First-principles data

Ru2TiZn in #225 was studied in PBEsol, where its energy of formation equals -0.31 eV per atom.
Within PBE, InCl3 in Cmc21 is found to have a volume of 32.3 Å³ per atom.
Within PBE0, Na2LiAlF6 in P21/c is found to have a volume of 10.6 Å³ per atom. In the lab, Na2LiAlF6 (P21/c) shows a volume of 10.63 Å³/atom (293 K, diffraction).
Within PBE, ILaO2Sr in #63 is found to have a volume of 25.2 Å³ per atom.